PBE+rVV10L predicts that Hf2Au (#139) (+0.8% biaxial strain in the (001) plane) has a volume of 20.4 Å³ per atom. In experiments on unstrained Hf2Au (I4/mmm), the volume is 20.19 Å³/atom (diffraction).

r2SCAN gives AlBAs2 (#115) (+1% biaxial strain in the (001) plane) a hole mass (harmonic mean over directions) of 0.231 m_e, an energy relative to the unstrained cell of 1.915 meV/atom and a mean in-plane stress, positive in tension of 1.760 GPa.

HSE06@PBE gives HfSiC2 (#156) (at 2 GPa) a calculated smallest direct gap of 2.101 eV.

PBEsol gives clausthalite (PbSe) an energy of formation of -0.54 eV per atom. In the lab, it shows a formation enthalpy of -99.997 kJ/mol.

PBEsol gives zinc-blende ZnSe (-0.8% uniaxial strain along [001]) a volume of 22.3 Å³ per atom. Experiment gives unstrained ZnSe (F-43m) a volume of 22.76 Å³/atom (diffraction).

PBEsol predicts that δ′-NbN (at 4 GPa) has a volume of 10.3 Å³ per atom. In experiments on NbN (P63/mmc) at ambient pressure, the volume is 10.55 Å³/atom (diffraction).

PBE predicts that InB2N2P (#119) (remark: doubtful: it includes the strain energy of another functional's geometry) has an energy of formation of -0.09 eV per atom.

HSE06@PBE predicts that GaBAsSb (#160) (+1.6% biaxial strain in the (0001) plane) has a calculated smallest direct gap of 1.296 eV.

PBEsol predicts that zinc-blende GaN (remark: without LO-TO splitting) has a top optical phonon of 534 cm⁻¹. Measurements on it find a highest zone-centre phonon of 552 cm⁻¹.

PBEsol gives TiGe (P63/mmc) a lowest optical phonon at the zone centre (negative if imaginary) of 103.1 cm⁻¹.

SCAN gives zinc-blende AlP (F-43m) (-1.5% biaxial strain in the (001) plane) an energy relative to the unstrained cell of 4.159 meV/atom and a mean in-plane stress, positive in tension of -2.206 GPa.

PBEsol predicts that scheelite-type BaMoO4 (at 3 GPa) has an elastic constant C33 of 95.53 GPa, an elastic constant C44 of 29.88 GPa, a Poisson's ratio (Hill average) of 0.345, a longitudinal speed of sound in a polycrystal of 4.640 km/s, a transverse speed of sound in a polycrystal of 2.256 km/s and an elastic Debye temperature of 301.7 K. As measured, BaMoO4 (I41/a) at ambient pressure has a Debye temperature of 295 K (calorimetric, relaxation calorimetry at very low temperatures).

PBEsol predicts that Al2PSb (#160) has an elastic Debye temperature of 359.6 K.

mBJ predicts that Ca2PI (#166) (-1.6% biaxial strain in the (11-20) plane) has a calculated band gap of 2.11 eV.

r2SCAN predicts that TiH2 (#139) (on the lattice of ZrH2) has a resistivity times mean free path, ρλ (in the basal plane) of 22.49 10⁻¹⁶ Ω m² and a resistivity times mean free path, ρλ (along c) of 20.17 10⁻¹⁶ Ω m².

r2SCAN predicts that B2 LuAu has a resistivity at 300 K of 18.0 μΩ cm.